compound & symmetry & system & measured & method & remark & result \\
\hline
Ni$_{5}$Sn & Cmmm & - & - & PBEsol & - & volume 12 Å³/atom \\
Ba$_{2}$SrS$_{3}$ & P$\bar{3}$m1 & - & - & PBEsol & - & static permittivity 14 \\
VSiW & I4mm & - & - & PBEsol & - & energy of formation -0.3 eV/atom \\
alpha-Sn & Fd-3m & +2.25% shear strain between [110] and [001] & - & r²SCAN & - & density of states within about 0.2 eV of the Fermi level 0.036 states/eV per atom; energy relative to the unstrained cell 1.745 meV/atom; shear stress 0.682 GPa \\
stannite Ag2ZnGeS4 & - & - & Ag2ZnGeS4 (phase not stated): formation enthalpy -449.2 kJ/mol (298 K) & LDA & - & energy of formation -0.4 eV/atom \\
MoAs$_{2}$ & C2/m & - & MoAs2 (C2): volume 16.77 Å³/atom (diffraction) & vdW-DF3-opt1 & - & volume 17 Å³/atom \\
Ca2SnO4 & Pnma & - & - & r2SCAN+D3(BJ) & - & lowest optical phonon at the zone centre (negative if imaginary) 53.49 cm⁻¹; mean electronic relative permittivity 3.301; long-wavelength refractive index (mean over directions) 1.817 \\
Ti$_{3}$MoCuNi & I4/mmm & - & - & CHGNet 0.3.0 (machine-learned potential) & without LO-TO splitting & top optical phonon 221 cm-1 \\
WMo$_{2}$S$_{5}$Te & P3m1 & - & - & GFN1-xTB (tight binding) & doubtful: it relaxed to a cell whose proportions differ from the given one's by over 8% & mean electron mass 0.98 m_e \\
BaSiN$_{2}$ & I$\bar{4}$2d & - & BaSiN2 (Cmce): band gap 4.1 eV (powder, diffuse reflectance) & GW (G0W0@r2SCAN) & - & computed smallest direct gap 3.718 eV \\
AgScSiSe$_{4}$ & I$\bar{4}$ & - & - & PBEsol & - & energy of formation -0.7 eV/atom \\
Ga$_{5}$PAs$_{4}$ & I$\bar{4}$ & - & - & r²SCAN & - & lowest optical phonon at the zone centre (negative if imaginary) 96.93 cm⁻¹ \\
Ag$_{2}$ZnSiS$_{2}$TeSe & P1 & - & - & TASK & - & hole mass (harmonic mean over directions) 0.948 m_e \\
Hf$_{2}$LiIn & P4/mmm & - & - & PET-OMat-S (machine-learned potential) & - & bulk modulus 79 GPa \\
Ta4Nb4MnFe & Cmmm & +1.6% uniaxial strain along [010] & - & HSE06 & - & density of states within about 0.2 eV of the Fermi level 0.551 states/eV per atom; uniaxial stress, positive in tension 3.383 GPa \\
InGaB$_{3}$As$_{5}$ & Cm & - & - & PBEsol & - & volume 18 Å³/atom \\
CaAu$_{2}$Si$_{2}$ & Fmmm & - & - & LDA & - & computed band gap 0.0 eV \\
Tl2SnCd2Te4 & C2/m & - & - & PBEsol & - & transverse speed of sound in a polycrystal 1.301 km/s; elastic Debye temperature 136.4 K \\
RbTaO$_{3}$ & R$\bar{3}$ & - & - & HSE06 & - & density 6.342 g/cm³; mean distance to the nearest neighbour 2.108 Å; lattice constant a 5.474 Å; lattice constant c 19.04 Å; mean distance from the Rb site to its 6 nearest neighbours 2.913 Å \\
CdHgSe$_{2}$ & P4/mmm & - & - & PBEsol+D3(BJ) & without LO-TO splitting & top optical phonon 180 cm-1 \\
Zr$_{3}$NbN$_{4}$ & Pm$\bar{3}$m & - & - & GAM & - & density of states within about 0.2 eV of the Fermi level 0.440 states/eV per atom \\
AlSbO$_{4}$ & P3$_{1}$21 & - & - & vdW-DF2 & - & energy of formation -2.2 eV/atom \\
CGe$_{2}$Si$_{5}$ & P3m1 & +0.75% shear strain between [11-20] and [1-100] & - & WC & - & density of states within about 0.2 eV of the Fermi level 0.088 states/eV per atom \\
Ca$_{2}$CuO$_{2}$Cl & R$\bar{3}$m & - & - & PBEsol & without LO-TO splitting & top optical phonon 646 cm-1 \\
Mo$_{3}$S$_{3}$Se$_{2}$Te & Cm & -1.5% biaxial strain in the (001) plane & - & GFN1-xTB (tight binding) & doubtful: it relaxed to a cell whose proportions differ from the given one's by over 8% & energy relative to the unstrained cell 4.153 meV/atom; mean in-plane stress, positive in tension -2.417 GPa \\
Ru4NiPdAl4 & Amm2 & -1.5% uniaxial strain along [001], other dimensions held & - & MACE-MPA-0 (machine-learned potential) & - & energy relative to the unstrained cell 2.365 meV/atom; uniaxial stress, positive in tension -3.814 GPa \\
LaYAgMg & P4mm & - & - & PET-MAD-S 1.6 (machine-learned potential) & doubtful: it relaxed to a cell whose proportions differ from the given one's by over 8%; without LO-TO splitting & top optical phonon 206 cm-1 \\
CsTaTeO$_{6}$ & P312 & - & - & MACE-MPA-0 (machine-learned potential) & - & shear modulus (Hill average) 19.49 GPa; Young's modulus (Hill average) 50.60 GPa; elastic constant C11 131.8 GPa; elastic constant C12 65.95 GPa; elastic constant C13 10.33 GPa; elastic constant C33 37.13 GPa \\
LiAlSnS$_{4}$ & I$\bar{4}$ & - & - & HSE06 & - & computed smallest direct gap 3.720 eV \\
Be3MgTe4 & P-43m & - & - & WC & - & computed band gap 2.0 eV \\
Sr4GeSeI2 & P2/m & - & - & PBE0 & - & volume 37 Å³/atom \\
Y$_{2}$ZnGa & P4/mmm & - & - & r²SCAN & - & density of states within about 0.2 eV of the Fermi level 0.595 states/eV per atom; mean Fermi velocity 3.915 10⁵ m/s; Drude plasma energy (mean over directions) 3.750 eV; Drude plasma energy (in the basal plane) 3.917 eV; Drude plasma energy (along c) 3.392 eV; resistivity times mean free path, ρλ (mean over directions) 17.98 10⁻¹⁶ Ω m² \\